First-principles data

| compound | symmetry | theory | formation enthalpy [eV/atom] | experimental value |
|---|---|---|---|---|
| Nb7Li24AsO32 | R3m | HSE06 | -2.42 | - |
| LaSr2SbO6 | P21/c | HSE06 | -2.67 | - |
| Ni9Hf2Mg | R-3m | r2SCAN | -0.32 | - |
| CaPdTeO6 | P-31c | r2SCAN | -1.52 | - |
| Y2(CN2)3 (yttrium cyanamide) | C2/m | r2SCAN | -0.94 | - |
| Sn2Zr5C3 | R-3m | r2SCAN | -0.92 | - |
| HgInPSe | Pmn21 | r2SCAN | -0.34 | - |
| orthorhombic NaTaO3 | Pnma | r2SCAN | -2.90 | formation enthalpy = -1378 kJ/mol (orthorhombic perovskite, powder, 298 K, oxide melt solution calorimetry with thermochemical cycle) |
| HfNb2C2 | R-3m | r²SCAN+rVV10 | -0.81 | - |
| orthorhombic BaSi2 | Pnma | HSE06 | -0.40 | formation enthalpy = -36.6 kcal/mol, or -0.529 eV/atom (298 K) |
| Ni2ErB | Pnma | r2SCAN | -0.43 | - |
| Mg3Hg2Se5 | I-4m2 | r²SCAN+rVV10 | -0.95 | - |
| Sn2Bi2Te5 | P-3m1 | r²SCAN+rVV10 | -0.25 | - |
| GaPt2 | Pmma | r2SCAN | -0.57 | - |
| NiK2As2 | Cmcm | r2SCAN | -0.54 | - |
| Ge3Te4 | R-3m | optB86b-vdW | -0.06 | - |